Computed values

Task: estimate the r²SCAN result for SrLuCuCoO₅ in P4mm.
Answer: volume 12.0 Å³ per atom

Experimentally, NaZnSb (P4/nmm) has a volume of 24.61 Å³/atom (diffraction).
Q: What does HSEsol give for NaZnSb in P4/nmm?
A: The volume is 23.9 Å³ per atom.

In the lab, Mg3(BO3)F3 (P63/m) shows a volume of 10.41 Å³/atom (diffraction).
Q: What does r²SCAN give for Mg₃(BO₃)F₃ in P6₃/m?
A: The volume is 10.4 Å³ per atom.

Q: What does r²SCAN give for Mn₃CoPd₂As₃ in Amm2?
A: The volume is 15.2 Å³ per atom.

Q: What does r2SCAN+U+rVV10 give for FeIrCl₆ in Fdd2?
A: The volume is 22.4 Å³ per atom.

Task: estimate the r2SCAN+rVV10 result for Ba₂AgBSe₄ in Fddd.
Answer: volume 27.0 Å³ per atom

Task: estimate the r²SCAN result for BaMo₂P₂ in I4/mmm.
Answer: volume 20.9 Å³ per atom

Task: estimate the r2SCANh result for CaBeS₂ in I4̄2d.
Answer: volume 18.9 Å³ per atom